DFT results

Mg2Sc2Te5 (Cm, no. 8) / r2SCAN+rVV10 / mean atomic volume 29.7 Å³/atom
antiferroelectric KCN / DFT (r2SCAN) / mean atomic volume 22.6 Å³/atom
Y2FeMoO6 (P2_1/c, no. 14) / r2SCAN+U / mean atomic volume 11.8 Å³/atom
NaLiB4O7 (Fdd2) / DFT (r2SCAN) / mean atomic volume 9.2 Å³/atom
Nb6WBi (F4_132, no. 210) / DFT (r2SCAN) / mean atomic volume 18.6 Å³/atom
Al2HfTe5 (C2/m, no. 12) / r2SCAN+rVV10 / mean atomic volume 32.6 Å³/atom
InTa3N6 (C2/m, no. 12) / DFT (r2SCAN) / mean atomic volume 16.2 Å³/atom
TaMoCrC (P21/c) / DFT (r2SCAN) / mean atomic volume 12.5 Å³/atom
Ga3CrTe6 (P2/c, no. 13) / r2SCAN+rVV10 / mean atomic volume 29.9 Å³/atom
V3B4 (Immm) / DFT (r2SCAN) / mean atomic volume 8.4 Å³/atom [expt.: volume = 8.62 Å³/atom (295 K, diffraction)]
MnCo2Ir (P4/mmm, no. 123) / DFT (r2SCAN) / mean atomic volume 12.3 Å³/atom
Nb2V5Cu3 (P2/m, no. 10) / DFT (r2SCAN) / mean atomic volume 13.8 Å³/atom
Fe2PdSn (P3m1) / DFT (r2SCAN) / mean atomic volume 15.8 Å³/atom
BaFePdAs2 (P3m1, no. 156) / DFT (r2SCAN) / mean atomic volume 23.1 Å³/atom
FePd2ZnP (P4/nmm, no. 129) / DFT (r2SCAN) / mean atomic volume 14.0 Å³/atom
CoCuBe (P4/mmm, no. 123) / DFT (PBEsol) / mean atomic volume 9.5 Å³/atom
Sn2O (P-1, no. 2) / r2SCAN+rVV10 / mean atomic volume 23.7 Å³/atom
AlRuVO5 (P2_1/c, no. 14) / r2SCAN+U / mean atomic volume 9.5 Å³/atom
NdInVN3 (P21/c) / DFT (r2SCAN) / mean atomic volume 16.5 Å³/atom
LiAgSn2F10·2H2O (P1, no. 1) / DFT (r2SCAN) / mean atomic volume 11.8 Å³/atom
Ca2Pd3Ge (R-3m, no. 166) / DFT (r2SCAN) / mean atomic volume 18.7 Å³/atom
Ba3La2Sb4 (R3, no. 146) / DFT (r2SCAN) / mean atomic volume 39.1 Å³/atom
Ti4Mn4Al (R-3, no. 148) / DFT (r2SCAN) / mean atomic volume 14.7 Å³/atom
Li2MgAs2 (C2/m) / r2SCAN+rVV10 / mean atomic volume 17.2 Å³/atom